Computed values

Task: estimate the r2SCAN+rVV10 result for GeTeS in P21/c.
Answer: E_f -0.22 eV atom⁻¹

Task: estimate the r2SCAN+rVV10 result for Pr2Cd3Sb4 in Cmcm.
Answer: density 7.69 g/cc, E_compound − E_competing phases 42 meV per atom and total density of states (TDOS) at E_F 0.47 per eV per atom

Task: estimate the r2SCAN+rVV10 result for Ruddlesden-Popper Sr3Mo2O7 in I4/mmm.
Answer: volume per atom 13.4 Å³ per atom

Q: What does r2SCAN meta-GGA give for xifengite (Fe5Si3)?
A: The magnetic moment is 0.00 μB/atom.
Experiment gives Fe5Si3 (P63/mcm) a saturation moment per atom of 0.606 μB (D8_8 (Mn5Si3 type), 0 K).

Task: estimate the r2SCAN meta-GGA result for the NiSnSb2 (001) surface in Immm (no spin).
Answer: surface energy γ 0.58 J/m2

Q: What does r2SCAN+rVV10 give for HgGaTe2I in Cm?
A: The shear modulus μ is 11 GPa and the E-modulus is 29 GPa.

Q: What does DD-RSH-CAM with spin-orbit coupling give for NbO2F in R3?
A: The theoretical bandgap energy is 7.29 eV.
Experiment gives NbO2F (alloy, Pm-3m) a band gap of 3.29 eV (UV-vis diffuse reflectance).

Task: estimate the diffusion Monte Carlo on cohesion (with LDA's fixed nodes, against r2SCAN) result for Si2B11P in Cmc21.
Answer: DMC correction to E_coh -0.13 eV atom⁻¹

Task: estimate the derived from diffusion Monte Carlo on cohesion (with LDA's fixed nodes) and from the RPA on formation and cohesion (on r2SCAN's orbitals) result for SiB2CS2 in P3m1.
Answer: cohesive-energy deficit in the random-phase approximation (RPA) 0.33 eV atom⁻¹

Q: What does r2SCAN meta-GGA give for the ZrNb3Fe6Ga2 (01-12) surface in P3m1?
A: The surface energy γ is 2.42 J/m2.

Q: What does r2SCANh give for BaVRuH6 in Cc?
A: The largest local moment is 1.87 μ_B, the magnetization is 0.00 T and the energy of the lowest non-ferromagnetic order relative to the ferromagnetic state is -31 meV per magnetic atom.

Task: estimate the r2SCAN meta-GGA result for Ru2IrO5 in Pm.
Answer: E_f -1.02 eV atom⁻¹

Task: estimate the r2SCAN+U result for K2Mn(CO3)2(O2) in P-1.
Answer: E_f -1.60 eV atom⁻¹

Q: What does r2SCAN meta-GGA give for ScV6O8 in I-42m?
A: The E_f is -2.51 eV atom⁻¹.

Q: What does r2SCAN meta-GGA give for BaMn3Se4 in Cm?
A: The density is 4.73 g/cc, the E_compound − E_competing phases is 18 meV per atom and the E_coh is 4.03 eV atom⁻¹.

Task: estimate the r2SCAN+rVV10 result for Ag2ZrS3 in Cmc21 (no spin).
Answer: theoretical bandgap energy 1.33 eV